DFT results

| formula | space group | system | method | remark | result | expt. |
|---|---|---|---|---|---|---|
| cinnabar mercury telluride | - | (101̄0) surface, slab thickness = 11.0 Å | DFT (LDA) | - | ionization energy 5.4 eV | HgTe (F-43m): ionisation energy 5.5 eV (photoelectric threshold) |
| Sn2Ge5Si | P3m1 | In substituting for Sn (next to 1 Ge and 3 Si), 12.5% In | DFT (r2SCAN) | - | lattice constant a 4.138 Å; lattice constant c 13.70 Å; mean distance from the doped site to its 4 nearest neighbours 2.568 Å; change in volume per atom -0.144 % | - |
| NiCu6 | - | (001) film, about 8 Å thick ({311} on the underlying cubic axes), with Au for the outermost Cu | DFT (r2SCAN) | - | work function 5.0 eV | - |
| CuAu-type NaBi | - | (110) surface, slab thickness = 7.2 Å | PBE+D3 | - | surface energy 0.5 J/m2 | - |
| trigonal Ti₃Co₃Ge₂Si | No. 143 | neutral Ge vacancy (V_Ge) (next to 6 Co and 3 Ti), 27 atoms per supercell, pure elements as reference | DFT-PBE | doubtful: it includes the strain energy of another functional's geometry | defect formation energy 2.2 eV | - |
| triclinic GeSi₅ | No. 2 | Sb substitutional on Ge (Sb_Ge), substitution level 1/4 | DFT-PBE | - | lattice constant a 3.920 Å; lattice constant b 6.795 Å; lattice constant c 10.32 Å; mean distance from the doped site to its 4 nearest neighbours 2.599 Å; change in volume per atom 1.552 % | - |
| tetragonal niobium nitride | No. 109 | - | DFT-PBE | - | volume 11 Å³/atom | NbN (Fm-3m): volume 10.47 Å³/atom (diffraction) |
| monoclinic Zn₃Ga₂GeO₈ | No. 8 | - | PBE+D3(BJ) | doubtful | hole mass (harmonic mean over directions) 1.210 m_e | - |
| monoclinic Mg₂ZnO₃ | No. 11 | neutral O vacancy (V_O) (next to 5 Mg and 1 Zn), 24-atom simulation cell | DFT (r2SCAN) | - | mean outward shift of the defect site's first shell of neighbours -0.020 Å; largest shift of a host atom 0.512 Å | - |
| Li₂AgCd | - | slab cut parallel to the (110) plane, t ≈ 9 Å, outermost Ag atoms replaced with Hg | DFT (r2SCAN) | - | density of states within about 0.2 eV of the Fermi level 0.396 states/eV per atom | - |
| ZrTi2O | Cmmm | - | WC | - | density of states within about 0.4 eV of the Fermi level 0.765 states/eV per atom | - |
| tetragonal NbWC₂ | No. 123 | (110) surface, slab thickness = 6.6 Å | DFT-PBE | - | density of states within about 0.2 eV of the Fermi level 0.582 states/eV per atom | - |
| orthorhombic SnGe | No. 51 | neutral Sn vacancy (V_Sn), 32-atom simulation cell | DFT (r2SCAN) | - | density of states within about 0.4 eV of the Fermi level 0.213 states/eV per atom | - |
| tetragonal tungsten trioxide | No. 130 | (100) surface, slab thickness = 7.9 Å | DFT-PBEsol | - | surface energy 0.9 J/m2 | - |
| magnesium sulfide | - | slab cut parallel to the (001) plane, roughly 10 angstroms thick | DFT-PBEsol | - | electron affinity 2.7 eV | - |
| rock-salt potassium hydride | - | (110) surface, slab thickness = 11.9 Å | rev-vdW-DF2 | - | electron affinity 1.3 eV | - |
| hexagonal titanium dioxide | No. 180 | (112̄0) surface, slab thickness = 9.5 Å | DFT (r2SCAN) | - | ionization energy 7.6 eV | TiO2 (anatase, I41/amd): ionisation energy 7.3 eV (valence band maximum relative to vacuum) |
| rock-salt tin antimonide | No. 225 | (110) surface, slab thickness = 17.2 Å | DFT-PBEsol | - | work function 4.4 eV | - |
| Ge3SSeTe | P3m1 | (11-20) surface, 5.9 Å film | DFT (r2SCAN) | - | ionization energy 5.3 eV | - |
| orthorhombic GaTeCl | No. 58 | - | r²SCAN+D3(BJ)-ATM | - | hole mass (harmonic mean over directions) 0.375 m_e | - |
| Ga3AlAs2Bi2 | Cm | (010) surface, 6.5 Å film | PET-MAD-S 1.6+D3(BJ) (machine-learned potential) | - | surface energy 0.6 J/m2 | - |
| Si2N2O | Cmc21 | - | SevenNet-0+D3(BJ) (machine-learned potential) | - | volume 12 Å³/atom | volume 11.70 Å³/atom (diffraction) |
| tetragonal HfZrTi₂N₄ | No. 139 | - | SevenNet-l3i5 (machine-learned potential) | - | shear modulus (Hill average) 136.4 GPa; Young's modulus (Hill average) 350.6 GPa; elastic constant C11 506.7 GPa; elastic constant C12 149.4 GPa; elastic constant C13 148.4 GPa; elastic constant C33 544.9 GPa | - |
| orthorhombic MoRu₇ | No. 35 | neutral Mo vacancy (V_Mo), 32-atom simulation cell | DFT-PBEsol | - | mean outward shift of the defect site's first shell of neighbours -0.025 Å; largest shift of a host atom 0.053 Å | - |